Simulation summary

Experimentally, BaSe (Fm-3m) has a highest zone-centre phonon of 100 cm⁻¹ (infrared reflection TO mode).
Q: What does PET-OMAD-S (machine-learned potential) give for NaCl-type barium monoselenide (remark: without LO-TO splitting)?
A: The ω_max(Γ) is 106 cm^-1.

Q: What does PBEsol give for B2 PdCa (remark: without LO-TO splitting)?
A: The ω_max(Γ) is 162 cm^-1.

Q: What does r²SCAN give for rock-salt ScAs (Fm-3m) (at 10 GPa) (remark: without LO-TO splitting)?
A: The ω_max(Γ) is 284 cm^-1.

Q: What does PBEsol give for tetragonal KLiS (#129) (remark: without LO-TO splitting)?
A: The ω_max(Γ) is 410 cm^-1.

Task: estimate the r²SCAN result for Lu (P63/mmc) (remark: without LO-TO splitting).
Answer: ω_max(Γ) 128 cm^-1

Experiment gives OsO2 (P42/mnm) a highest zone-centre phonon of 726 cm⁻¹ (single crystal, polarized Raman).
Q: What does PET-OMAD-S (machine-learned potential) give for tetragonal osmium(IV) oxide (#136) (remark: without LO-TO splitting)?
A: The ω_max(Γ) is 728 cm^-1.

Task: estimate the PET-OMat-S+D3(BJ) (machine-learned potential) result for cubic LiCdP (#216) (with the lattice vectors of LiZnP) (remark: without LO-TO splitting).
Answer: ω_max(Γ) 421 cm^-1

Measurements on CaSi (Cmcm) find a highest zone-centre phonon of 355.9 cm⁻¹ (film, micro-Raman at room temperature).
Q: What does PET-OMAD-S (machine-learned potential) give for CrB-type CaSi (Cmcm) (-0.8% biaxial strain in the (001) plane) (remark: without LO-TO splitting)?
A: The ω_max(Γ) is 382 cm^-1.